Compound	Space group	System	Theory	Remark	Result	observed
CaLa2Se4	P2/m	substitutional Na impurity at the Ca site, on 1 of 4 sublattice sites	PBEsol	-	computed largest energy gap near the Fermi level 1.345 eV; computed ε(lowest unoccupied) − ε(highest occupied) 0.000 eV	-
InGa3Al2N6	C222	substitutional Ge impurity at the Al site, on 1 of 4 sublattice sites	HSE06	-	computed largest energy gap near the Fermi level 2.517 eV; computed ε(lowest unoccupied) − ε(highest occupied) 0.000 eV	-
tin dichloride (SnCl2)	C2/m	neutral Cu interstitial defect, 27-atom supercell	r2SCAN+rVV10	doubtful	computed largest energy gap near the Fermi level 0.704 eV	undoped SnCl2 (Pnma): band gap 3.9 eV (300 K, diffuse reflectance)
Mg3MoO6	R3	-	DD-RSH-CAM	-	computed largest energy gap near the Fermi level 5.183 eV; computed ε(lowest unoccupied) − ε(highest occupied) 5.183 eV	-
MgZn6Te7	R3m	-	PBEsol	-	computed largest energy gap near the Fermi level 1.253 eV; computed ε(lowest unoccupied) − ε(highest occupied) 1.253 eV	-
Hf2PtS6	P-3m1	-	PBEsol	-	computed largest energy gap near the Fermi level 0.722 eV; computed ε(lowest unoccupied) − ε(highest occupied) 0.722 eV	-
SrLaAgSTe2	Cmcm	substitutional Sb impurity at the Te site, on 1 of 12 sublattice sites	r2SCAN	doubtful	computed largest energy gap near the Fermi level 0.776 eV	-
Sr3CaF8	I4/mmm	Ag substituting for Ca, 1 in 4	r2SCAN+D4	-	computed largest energy gap near the Fermi level 5.876 eV	-
beta-gallium monosulfide	P63/mmc	substitutional Te impurity at the S site, on 1 of 16 sublattice sites	PBEsol0	-	computed largest energy gap near the Fermi level 2.867 eV; computed ε(lowest unoccupied) − ε(highest occupied) 2.867 eV	undoped GaS (P63/mmc): band gap 2.5 eV
MgGa2SnN4	Pm	neutral Ga vacancy (site 2 of 2), 32-atom cell	r2SCAN	-	computed largest energy gap near the Fermi level 0.799 eV; computed ε(lowest unoccupied) − ε(highest occupied) 0.799 eV	-
Cu6TaVTe8	P-4m2	-	rev-vdW-DF2	-	computed largest energy gap near the Fermi level 0.649 eV; computed ε(lowest unoccupied) − ε(highest occupied) 0.649 eV	-
Mg2Cd2HgS5	P1	substitutional Cu impurity at the Mg site (site 2 of 2), on 1 of 6 sublattice sites	HSE06	-	computed largest energy gap near the Fermi level 1.056 eV; computed ε(lowest unoccupied) − ε(highest occupied) 0.862 eV; total magnetic moment per cell 1 μB; largest on-site spin moment 0.532 μB	-
SiBiTe3	-	substitutional Sn impurity at the Bi site in a sheet, on 1 of 6 sublattice sites	LDA	-	computed largest energy gap near the Fermi level 0.772 eV; computed ε(lowest unoccupied) − ε(highest occupied) 0.000 eV	-
2H-VSe2	P63/mmc	neutral H interstitial, 24-atom cell	SCAN0	doubtful	computed largest energy gap near the Fermi level 1.213 eV; computed ε(lowest unoccupied) − ε(highest occupied) 1.213 eV	-
B-diniobium pentoxide	-	substitutional Fe impurity at the Nb site, on 1 of 8 sublattice sites	HSE06	-	computed largest energy gap near the Fermi level 2.225 eV; computed ε(lowest unoccupied) − ε(highest occupied) 2.225 eV; total magnetic moment per cell 3 μB; largest on-site spin moment 2.143 μB	Nb2O5 (phase not stated): band gap 3.4 eV (n-type)
SrCuSeF	P4/nmm	-	HSE06	-	computed largest energy gap near the Fermi level 2.446 eV; computed ε(lowest unoccupied) − ε(highest occupied) 2.446 eV	SrCuSeF (P4/nmm): band gap 2.8 eV (film, UV-vis-NIR optical transmission)
rhombohedral tetracesium lead hexabromide	-	-	HSE06	-	computed largest energy gap near the Fermi level 4.772 eV; computed ε(lowest unoccupied) − ε(highest occupied) 4.772 eV	optical gap 3.6 eV (powder, 295 K, diffuse reflectance)
K4Ta3NbO12	R-3m	substitutional Ca impurity at the K site (site 1 of 2), on 1 of 8 sublattice sites	HSE06	-	computed largest energy gap near the Fermi level 3.379 eV; computed ε(lowest unoccupied) − ε(highest occupied) 0.000 eV	-
BaIn2As2	P2/m	S substituting for As (site 2 of 4), 1 in 16	HSE06	-	computed largest energy gap near the Fermi level 0.453 eV; computed ε(lowest unoccupied) − ε(highest occupied) 0.000 eV	-
zirconium(IV) silicate (ZrSiO4)	I41/amd	substitutional Be impurity at the Si site, 25% Be-doped	HSE06	-	computed largest energy gap near the Fermi level 4.647 eV; computed ε(lowest unoccupied) − ε(highest occupied) 0.000 eV; total magnetic moment per cell 2 μB; largest on-site spin moment 0.382 μB	undoped ZrSiO4 (body-centred tetragonal, I41/amd): band gap 6.5 eV (approximate)
Ga4Al3P3As4	R3m	substitutional Ge impurity at the Ga site (site 1 of 4), 8.33% Ge-doped	mBEEF	-	computed largest energy gap near the Fermi level 1.156 eV; computed ε(lowest unoccupied) − ε(highest occupied) 0.000 eV	-
SrPdBi2O6	R3	Pt substituting for Pd, 1 in 4	WC	-	computed largest energy gap near the Fermi level 0.822 eV; computed ε(lowest unoccupied) − ε(highest occupied) 0.822 eV	-
Mg3CdSn2O6	Pm	neutral Mg interstitial, 24-atom cell	mBJ	-	computed largest energy gap near the Fermi level 1.052 eV; computed ε(lowest unoccupied) − ε(highest occupied) 1.052 eV	-
La4Ti3O12	R-3	substitutional Ga impurity at the Ti site (site 2 of 2), on 1 of 6 sublattice sites	HSE06	-	computed largest energy gap near the Fermi level 3.950 eV; computed ε(lowest unoccupied) − ε(highest occupied) 0.286 eV; total magnetic moment per cell 1 μB; largest on-site spin moment 0.236 μB	undoped La4Ti3O12 (R-3): band gap 3.9 eV (powder, diffuse reflectance)
KNaCuAs	P21/m	substitutional Zn impurity at the Cu site, on 1 of 8 sublattice sites	HSE06	-	computed largest energy gap near the Fermi level 1.278 eV; computed ε(lowest unoccupied) − ε(highest occupied) 0.000 eV	-
BaSrSnO4	Cmcm	substitutional Ag impurity at the Sr site, on 1 of 6 sublattice sites	HSE06	-	computed largest energy gap near the Fermi level 3.181 eV; computed ε(lowest unoccupied) − ε(highest occupied) 0.661 eV; total magnetic moment per cell 1 μB; largest on-site spin moment 0.284 μB	-
kyanite (Al2SiO5)	-	substitutional Mg impurity at the Al site (site 2 of 4), on 1 of 8 sublattice sites	PBE0	doubtful: the moment doesn't fit the electron count, so bands are partly filled on this k-mesh	computed largest energy gap near the Fermi level 7.297 eV; computed ε(lowest unoccupied) − ε(highest occupied) 0.000 eV; total magnetic moment per cell 0.500 μB; largest on-site spin moment 0.145 μB	undoped Al2SiO5 (kyanite, P-1): band gap 9.4 eV (300 K, normal-incidence specular reflectance)
2H-copper aluminum dioxide	P63/mmc	substitutional P impurity at the O site, on 1 of 16 sublattice sites	HSE06	-	computed largest energy gap near the Fermi level 1.934 eV; computed ε(lowest unoccupied) − ε(highest occupied) 0.000 eV; total magnetic moment per cell 1 μB; largest on-site spin moment 0.310 μB	-
Mg3ZnO4	P4/nmm	-	HSE06	-	computed largest energy gap near the Fermi level 4.482 eV; computed ε(lowest unoccupied) − ε(highest occupied) 4.482 eV	-
LiNbO3-type zinc metagermanate	-	substitutional Sn impurity at the Ge site, on 1 of 8 sublattice sites	r2SCAN+D3(BJ)-ATM	-	computed largest energy gap near the Fermi level 2.399 eV; computed ε(lowest unoccupied) − ε(highest occupied) 2.399 eV	-
NaICl2	R-3m	-	DD-PBE0	-	computed largest energy gap near the Fermi level 3.597 eV; computed ε(lowest unoccupied) − ε(highest occupied) 3.597 eV	-
H2MoO3Cl2	Pmn21	substitutional Nb impurity at the Mo site, on 1 of 4 sublattice sites	HSE06	doubtful	computed largest energy gap near the Fermi level 1.621 eV	-